Q: What does r2SCAN+D3(BJ) give for VAsO5 (P4/nmm) (on the lattice of VPO5)?
A: The calculated lowest direct bandgap is 2.506 eV.

Q: What does r2SCAN give for Ag1 Bi1 Se3 Sr1 (Cmcm) (remark: without LO-TO splitting)?
A: The maximum zone-center phonon frequency (no LO-TO splitting) is 166 cm-1.

Q: What does LDA give for Al3 As2 In2 Sb3 (R3m) (-4.5% (0001) biaxial strain)?
A: The calculated lowest direct bandgap is 0.292 eV.

Q: What does PBEsol give for La1 Sc3 (P-6m2)?
A: The lowest optical phonon frequency at Γ (imaginary shown as negative) is 55.52 cm-1.

Task: estimate the r2SCAN+rVV10 result for In1 Sb1 Se2 Te1 (Cm) (constrained to the SbGaSe2Te lattice).
Answer: calculated lowest direct bandgap 0.461 eV

Task: estimate the r2SCAN result for Li3 O4 V1 (I-42m).
Answer: static dielectric constant 6.5
As measured, Li3 O4 V1 (Pmn21) has a static permittivity of 6.65 (powder, microwave dielectric measurement).

Q: What does LDA give for La1 N2 Ni2 Sr1 (P-4m2) (remark: doubtful: it includes the strain energy of another functional's geometry)?
A: The E_f is -0.93 eV/atom.

Task: estimate the r2SCAN result for B1 Ga1 In1 P3 (P63mc) (-2% (0001) biaxial strain).
Answer: calculated E_gap 0.17 eV

Task: estimate the SCAN result for Ba3CaFeRuO9 (P3m1) (remark: doubtful: it includes the strain energy of another functional's geometry).
Answer: E_f -2.44 eV/atom

Task: estimate the AM05 result for PtCo2Pd (P4mm).
Answer: volume 12.7 Å³ per atom

Q: What does PBEsol give for Al1 Co2 Mn1 (Fm-3m)?
A: The Fermi-surface average of v_F is 1.527 10⁵ m/s, the spin polarization near the Fermi level is 84.57 % and the maximum spin magnetic moment on a single atom is 2.604 μ_B.

Q: What does MACE-MPA-0 (machine-learned potential) give for Ge3 Pt1 Sr1 (Fmm2)?
A: The volume is 21.2 Å³ per atom.